Computed values

DFT-PBEsol run on Cs3Bi2Br9 in P-3m1, -3% biaxial strain in the (0001) plane finished: energy difference ΔE with respect to the unstrained lattice = 5.172 meV atom⁻¹, mean in-plane stress σ_∥ (positive = tensile) = -0.794 GPa
r2SCAN+rVV10 run on Cu1 Mn1 Zn6 in P4/mmm, No. 123, (001) in-plane biaxial strain of +2% finished: net magnetic moment μ = 0.42 Bohr magnetons per atom
MACE-MPA-0 (machine-learned potential) run on Au2 Rh1 Y1 in I4/mmm, No. 139 finished: bulk modulus = 127 GPa
DFT (LDA) run on smithsonite (zinc carbonate), external pressure of 4.5 GPa finished: theoretical direct band gap = 4.641 eV
PET-OMAD-S+D3(BJ) (machine-learned potential) run on P1 Sc1 Se3 in P2_1/m, No. 11 finished: polycrystalline shear modulus in the Voigt-Reuss-Hill approximation = 18.09 GPa, Young's modulus (Voigt–Reuss–Hill average) = 47.92 GPa, ν_H = 0.324, aggregate compressional wave velocity V_P = 3.731 km/s, v_t (polycrystal) = 1.903 km/s, Debye temperature (elastic) = 230.8 K
PBEsol+SOC run on Ge1 Si3 Sn2 in I-4m2, No. 119, +3% biaxial strain in (001), no Poisson relaxation finished: theoretical E_gap = 0.00 eV
MACE-MPA-0+D3(BJ) (machine-learned potential) run on Ca2 Cl2 Hg1 O2 in C2/m, No. 12 finished: polycrystalline shear modulus in the Voigt-Reuss-Hill approximation = 15.70 GPa, Young's modulus (Voigt–Reuss–Hill average) = 42.52 GPa, ν_H = 0.354, aggregate compressional wave velocity V_P = 3.982 km/s, v_t (polycrystal) = 1.891 km/s, Debye temperature (elastic) = 230.6 K
DFT-PBEsol run on F6 Li1 Na1 Sn2 in R3, No. 146 finished: bulk modulus = 18 GPa
TASK run on Ga1 I1 O6 Pb1 in P312, No. 149 finished: CBM effective mass = 0.63 mₑ
hybrid DFT (HSE06) run on Mg1 Ti2 in I4/mmm, No. 139 (remark: without LO-TO splitting) finished: top zone-centre optical mode = 304 cm⁻¹
DFT (LDA) run on MgZrRuAg in P4mm finished: volume per atom = 16.9 Å3/atom
DFT (r2SCAN) run on Ca4 O5 Sr1 in C2/m, No. 12, (001) in-plane biaxial strain of +1.6% finished: longest Ca–neighbour distance in the first coordination sphere = 2.479 Å, (001) out-of-plane strain = -0.880 %
DFT (r2SCAN) run on C2 Ge6 Si7 Ta1 in Imm2, No. 44 finished: volumetric mass density = 4.648 g/cm^3, average distance from each atom to its closest neighbor = 2.182 Å, length of lattice vector a = 7.492 Å, cell length b = 7.566 Å, lattice constant c = 10.55 Å, average Ta-site bond length (4 nearest neighbors) = 2.440 Å
r2SCAN+SOC run on K3 Pr2 S6 Y1 in C2/m, No. 12 (remark: doubtful: it includes the strain energy of another functional's geometry) finished: energy relative to the composition-weighted average of KPrS2 and KYS2 in their R-3m forms = 3.142 meV atom⁻¹
hybrid DFT (HSE06) run on Al4N3P in Pm, +3% biaxial strain in the (001) plane, other dimensions held finished: theoretical direct band gap = 1.390 eV, energy difference ΔE with respect to the unstrained lattice = 24.93 meV atom⁻¹, mean in-plane stress σ_∥ (positive = tensile) = 10.10 GPa
r2SCAN+D4 run on Be1 Te2 Zn1 in Pmc2_1, No. 26 (remark: doubtful: it includes the strain energy of another functional's geometry) finished: total energy with respect to the P-4m2 structure = -0.21 meV atom⁻¹
DFT (r2SCAN) run on Ru1 Sr1 Zn1 in P-6m2, No. 187 finished: bulk resistivity at room temperature = 23.9 uOhm cm
v2-sregTM run on zinc telluride (ZnTe), -0.8% [111] uniaxial strain finished: theoretical direct band gap = 1.610 eV [measured: unstrained ZnTe (F-43m): band gap 2.26 eV (298 K)]
DFT (r2SCAN) run on Au1 Ni1 Y1 in Imma, No. 74 finished: volume per atom = 18.0 Å3/atom
DFT-PBEsol run on ZrO2 in C2/m finished: lowest zone-centre optic mode frequency (negative when imaginary) = 122.8 cm⁻¹, one-third of the trace of the high-frequency dielectric tensor = 4.263, zero-frequency electronic refractive index (directional average) = 2.065 [measured: ZrO2 (phase not stated): electronic permittivity 4.8 (from refractive index squared), refractive index 2.13]
DFT (r2SCAN) run on Pt1 S6 Sn1 Zr1 in Cm, No. 8 finished: CBM effective mass = 1.02 mₑ
DFT (LDA) run on Al1 Pd2 Sn3 in Pn-3m, No. 224 (remark: doubtful) finished: density of states N(E) averaged over approximately E_F ± 0.4 eV = 0.394 states/eV per atom
DFT-PBEsol run on scandium monotelluride (ScTe) in P6_3/mmc, No. 194 finished: volume per atom = 24.3 Å3/atom [measured: volume 24.71 Å³/atom (293 K, diffraction)]
DFT (r2SCAN) run on ScHfTaO6 in P42nm, +4.5% uniaxial strain along [100], other dimensions held (remark: without LO-TO splitting) finished: top zone-centre optical mode = 788 cm⁻¹
PET-OMAD-S (machine-learned potential) run on Al4 Ba1 S4 Se4 Sr1 in C222, No. 21, external pressure of 4 GPa (remark: without LO-TO splitting) finished: top zone-centre optical mode = 492 cm⁻¹
DFT-PBEsol run on Cd1 Ge1 K2 Te4 in I-4, No. 82 finished: directionally averaged hole effective mass (harmonic mean) = 0.469 mₑ
PET-MAD-S 1.6 (machine-learned potential) run on As2 Ga1 In2 Sb1 in I-4m2, No. 119 finished: bulk modulus = 53 GPa
optB86b-vdW run on Ba1 Ca2 La1 Ni1 in P4/mmm, No. 123 finished: density of states N(E) averaged over approximately E_F ± 0.4 eV = 0.988 states/eV per atom
revTPSS run on delafossite PdCoO2 in R-3m, No. 166, +1.2% shear deformation between [11-20] and [0001] finished: density of states N(E) averaged over approximately E_F ± 0.2 eV = 0.156 states/eV per atom, Fermi velocity averaged over the Fermi surface = 5.404 10⁵ m/s
DFT (r2SCAN) run on Ag3AsSe4 in P-43m finished: length of lattice vector a = 5.935 Å, volumetric mass density = 5.676 g/cm^3, average distance from each atom to its closest neighbor = 2.484 Å
hybrid DFT (HSE06) run on Ga3 La1 Pt1 in Fmm2, No. 42 finished: density of states N(E) averaged over approximately E_F ± 0.4 eV = 0.372 states/eV per atom
MACE-MPA-0+D3(BJ) (machine-learned potential) run on N4 Sc2 Sn1 Zn1 in I-4, No. 82 finished: volume per atom = 13.9 Å3/atom